compound, space group, case, experiment, functional, cell volume per atom [Å³ per atom]
rhombohedral YNaSe2, R-3m, -1.6% biaxial strain in the (0001) plane, -, revPBE, 26.3
α-scandium, -, -, volume 24.81 Å³/atom (diffraction), PBE, 24.6
Mg3Sb2, P-3m1, at 2 GPa, Mg3Sb2 (P-3m1) at ambient pressure: volume 26.18 Å³/atom (diffraction), PET-OMAD-S (machine-learned potential), 24.6
cubic Al2CuRh, Fm-3m, -, -, PET-OMAD-S (machine-learned potential), 13.0
halite (common salt), -, -, volume 22.43 Å³/atom (diffraction), MACE-MPA-0 (machine-learned potential), 23.3
fluorite cadmium difluoride, Fm-3m, at 2.5 GPa, CdF2 (Fm-3m) at ambient pressure: volume 13.03 Å³/atom (diffraction), LDA, 12.2
berndtite (stannic sulfide), P-3m1, -3% biaxial strain in the (0001) plane, -, PET-MAD-S 1.6+D3(BJ) (machine-learned potential), 22.1
CSi3, P3m1, -, -, r²SCAN, 14.7
wurtzite gallium mononitride, -, -, volume 11.52 Å³/atom (diffraction), AM05, 11.3
orthorhombic Ti2ZrVN2, Amm2, -, -, r²SCAN, 12.7
cubic MoNb, Pm-3m, 1 + 1 superlattice, -, PBEsol, 16.3
half-Heusler HfNiSn, F-43m, -, volume 18.76 Å³/atom (diffraction), LDA, 17.9
NaCl-type caesium fluoride, -, -, volume 27.11 Å³/atom (diffraction), r²SCAN, 27.4
trigonal NbTa3C2, P3m1, -, -, r²SCAN, 13.9
fcc metallic silver, -, at 20 GPa, "Ag (Fm-3m) at ambient pressure: volume 17.05 Å³/atom (293 K, diffraction)", MACE-MPA-0 (machine-learned potential), 15.5
trigonal Mg2SrN2, P-3m1, +0.8% uniaxial strain along [11-20], -, PBEsol, 14.3
trigonal CdMgS2, P3m1, -, -, PBEsol+D3(BJ), 23.0
cubic sodium monoxide (Na2O), Fm-3m, at 5 GPa, Na2O (Fm-3m) at ambient pressure: volume 14.25 Å³/atom (diffraction), r²SCAN, 12.9
trigonal GaScN2, P3m1, -1.5% biaxial strain in the (0001) plane, -, PBEsol, 12.6
cubic zirconium(III) nitride, -, at 10 GPa, ZrN (Fm-3m) at ambient pressure: volume 11.99 Å³/atom (diffraction), SevenNet-l3i5 (machine-learned potential), 11.8
cubic molybdenum dihydride (MoH2), Fm-3m, -, -, PET-MAD-S 1.6 (machine-learned potential), 7.1
rock salt sodium bromide, Fm-3m, -, "volume 26.65 Å³/atom (305 K, diffraction)", rSCAN, 26.3
B2 PdMg, -, +1% biaxial strain in the (001) plane, unstrained PdMg (Pm-3m): volume 15.19 Å³/atom (diffraction), EAM (force field), 17.9
zinc-blende BeSe, F-43m, at 3 GPa, -, PET-OMat-S (machine-learned potential), 16.7
zinc blende ZnS, -, +1% uniaxial strain along [111], unstrained ZnS (F-43m): volume 19.09 Å³/atom (diffraction), PBE+D3(BJ), 19.5
ZrTa2C3, P-3m1, -, -, PBE, 11.6
trigonal GaBP2, P3m1, -, -, LDA, 15.3
trigonal AlScN2, P3m1, -, -, PBEsol, 12.3
Ti2VCN2, I4/mmm, -, -, PET-OMat-S (machine-learned potential), 9.5
hexagonal graphite (carbon), -, -, volume 8.82 Å³/atom (diffraction), GFN1-xTB (tight binding), 8.5
trigonal Nb2W, P-3m1, -, -, SevenNet-0 (machine-learned potential), 17.5
HgBeS2, R3m, -, -, PET-OMAD-S (machine-learned potential), 19.1